DFT results

trigonal Zn2Cr7SbSe2S6 [#162]; r²SCAN; V/N: 17.6 Å³/atom
orthorhombic DyRu2SiC [#63]; r²SCAN; V/N: 14.9 Å³/atom
triclinic BiIn4Sb3O16 [#2]; r²SCAN; V/N: 12.5 Å³/atom
cubic TaRe2Si [#225]; r²SCAN; V/N: 14.7 Å³/atom
tetragonal Mg4HgAl2Te4Se4 [#119]; r2SCAN+rVV10; V/N: 30.1 Å³/atom
Cd2In3Sn3O12 [R3], no spin; r²SCAN; V/N: 13.1 Å³/atom
Ti3Ta5C4 [Pmc21]; r²SCAN; V/N: 13.5 Å³/atom
tetragonal Rb4Ge9 [#107]; r²SCAN; V/N: 33.6 Å³/atom
tetragonal YRu2Si2 [#139]; r²SCAN; V/N: 16.6 Å³/atom
orthorhombic TaVC [#62]; r²SCAN; V/N: 12.3 Å³/atom
trigonal Ta2N (tantalum heminitride) [#164], NSP calculation; r²SCAN; V/N: 13.3 Å³/atom
orthorhombic ordered Hf0.25Ti0.75N [#65]; r²SCAN; V/N: 10.1 Å³/atom
tetragonal Tl5Ca2Cd6Te5F11 [#115], NSP calculation; r2SCAN+rVV10; V/N: 22.9 Å³/atom
TaCo2Be [P4/mmm]; GGA-PBEsol; V/N: 11.2 Å³/atom
Hg7CdGa16O32 [P-43m]; r²SCAN; V/N: 11.7 Å³/atom
hexagonal Hf6CoGeSb [#174]; r²SCAN; V/N: 19.6 Å³/atom
C14 Laves phase ScRe2; r²SCAN; V/N: 17.1 Å³/atom; vs observed: volume = 17.23 Å³/atom (diffraction)
orthorhombic YB2C4 [#72]; GGA-PBEsol; V/N: 10.9 Å³/atom
monoclinic Y3BiTa2O12 [#13]; GGA-PBEsol; V/N: 12.4 Å³/atom
ZrTi3Re4 [Im-3m]; GGA-PBEsol; V/N: 15.4 Å³/atom
CaBi [C2/m]; r²SCAN; V/N: 32.2 Å³/atom
pure-silica chabazite (SiO2) [R-3m]; r²SCAN; V/N: 22.0 Å³/atom; vs observed: SiO2 (P3221): volume = 12.57 Å³/atom (diffraction)
orthorhombic PaNi2OsBe2 [#65]; r²SCAN; V/N: 12.7 Å³/atom
ScNiAl [Cmcm]; r²SCAN; V/N: 15.3 Å³/atom
NdMnAsO [P4/nmm]; r²SCAN; V/N: 18.5 Å³/atom
o-MgB12C2; rev-vdW-DF2; V/N: 7.3 Å³/atom
tetragonal LaErIr2 [#123]; GGA-PBEsol; V/N: 20.3 Å³/atom
rhombohedral Y8CN3 [#166]; r2SCAN+rVV10; V/N: 21.4 Å³/atom
trigonal Ta3C2 [#164]; r²SCAN; V/N: 12.7 Å³/atom
Cd3InNS3 [Cm]; r2SCAN+rVV10; V/N: 22.4 Å³/atom
orthorhombic V3CoB4 [#25]; r²SCAN; V/N: 8.7 Å³/atom
tetragonal SrSc6Bi3 [#99]; r²SCAN; V/N: 28.4 Å³/atom